DFT results

We ran DFT-r2SCAN on Mg2Zn2SiGeS8 [C2/m] (remark: doubtful: the gap is so narrow that the bands may be inverted) and found that its CBM effective mass is 0.43 m_0.
When the (11-20) surface of B4N2AsP [R3m] (7.4 Å film) is calculated with DFT (LDA) (remark: doubtful: it includes the strain energy of another functional's geometry), the surface formation energy is 0.4 J m-2.
We ran DFT-PBE on a (100) film of TiSi (about 7 Å thick) and found that its DOS near EF (about ±0.2 eV) is 0.672 states/eV per atom.
When sulfur-site nitrogen in Zr2CS MAX phase (25% N-doped) is calculated with rSCAN (remark: doubtful: the average over energy may be far from the value at the Fermi level itself, and can even change the other way), the DOS near EF (about ±0.4 eV) is 0.223 states/eV per atom.
When Te substituting for P (4-fold site) in InBP2 [R3m] (1 in 14) is calculated with DFT-PBEsol, the substitutional energy is 1.8 eV.
We ran SevenNet-l3i5 (machine-learned potential) on indium-site zinc in trigonal ordered In0.25Al0.75N [P3m1, no. 156] (1 out of 4) and found that its substitutional energy is 0.2 eV.
We ran PET-OMat-S (machine-learned potential) on neutral antisite silicon on the germanium sublattice (site 2 of 2) in monoclinic SiGe2N4 [P21/m, no. 11] (28-atom host supercell, chemical potentials taken from the elemental phases) and found that its defect formation enthalpy ΔHf is -2.4 eV.
We ran DFT-PBE on a neutral Si interstitial in HfZr2TiSi4 [Pm] (32-atom cell, from the pure elements) and found that its defect formation enthalpy ΔHf is 3.8 eV.
We ran revPBE on indium-site hafnium in monoclinic Al3In2P4As [Cm, no. 8] (1 out of 6) (remark: doubtful: the moment doesn't fit the electron count, so bands are partly filled on this k-mesh) and found that its net magnetic moment of the simulation cell (spin only) is 0.667 μ_B and its maximum atom-resolved spin moment is 0.251 μ_B.
We ran DFT-PBEsol on wurtzite-derived MgGeN2 and found that its calculated minimum direct band gap is 2.737 eV. Experiment gives MgGeN2 (Pna21) a band gap of 4.28 eV (film, optical transmittance).
We ran vdW-DF-cx on a sheet of Mo4ReS10 [Cm] (1 layer) and found that its vacuum work function is 4.3 eV.
We ran DFT-PBE on a neutral nitrogen vacancy in orthorhombic Ti2CN [Pmm2, no. 25] (32-atom supercell) and found that its average outward movement of the atoms coordinating the defect site is 0.092 Å and its maximum host-atom displacement is 0.125 Å.